At the DFT-PBEsol level, a neutral Zr vacancy in Sr2HfZrO6 in Pmna (40-atom cell) (remark: doubtful) shows a net spin moment of the cell of 0.130 μB and a largest spin moment on one atom of 0.060 μB. At the DFT-PBEsol level, the point defect Sn_Ge in monoclinic In2GeSiO7 in Cm (substituted fraction x = 1/4) shows a lattice constant a of 6.550 Å, a lattice constant b of 8.811 Å, a lattice constant c of 4.911 Å, a mean distance from the doped site to its 4 nearest neighbours of 1.948 Å and a change in volume per atom of 1.435 %. At the MS2 level, a sheet of HfZrSn2Se8 (remark: doubtful: it includes the strain energy of another functional's geometry) shows an energy of mixing from ZrSnSe4 and HfSnSe4 as such sheets of 0.038 meV/atom. Experiment gives ScB2 (P6/mmm) a formation enthalpy of -307 kJ/mol (298 K, solute-solvent drop calorimetry). At the PET-OMat-S (machine-learned potential) level, AlB2-type scandium diboride shows a formation energy of -0.8 eV/atom. At the BLYP level, rhombohedral Li2NbBiO6(11-20) surface in R-3 (7.8 Å slab) shows an ionization potential of 6.8 eV. According to SCAN, the neutral point defect Vac_In in cubic YAg4In in F-43m (pure-element reservoirs, 24-atom supercell) (remark: doubtful: it includes the strain energy of another functional's geometry) has a formation energy of 2.0 eV. At the DFT-PBEsol level, the (100) surface of tetragonal AlPS4 (aluminum thiophosphate) in I-4 (11.1 Å slab) shows an ionization potential of 6.5 eV. According to DFT-PBEsol, tetragonal HfNbC2 in P4/mmm has a density of states within about 0.2 eV of the Fermi level of 0.297 states/eV per atom and a mean Fermi velocity of 7.045 10⁵ m/s. According to MACE-MPA-0 (machine-learned potential), the point defect O_N in hexagonal Hf2N2S in P6_3/mmc (substituted fraction x = 1/12) has a substitution energy of -2.1 eV. According to DFT-PBEsol, monoclinic ordered Hf0.5Zr0.5O2(001) surface in P2_1 (10.6 Å slab) has an electron affinity of 1.0 eV. At the GFN1-xTB (tight binding) level, the point defect B_Si (next to 1 C) in cubic Si7C in P-43m (substituted fraction x = 1/28) shows a density of states within about 0.4 eV of the Fermi level of 0.281 states/eV per atom. At the DFT-PBEsol level, the neutral point defect Vac_K in Laves phase KBi2 (supercell of 24 atoms, under bismuth-rich conditions) (remark: doubtful: the k-mesh, or the interpolation on it, may be too coarse) shows a formation energy of 0.7 eV.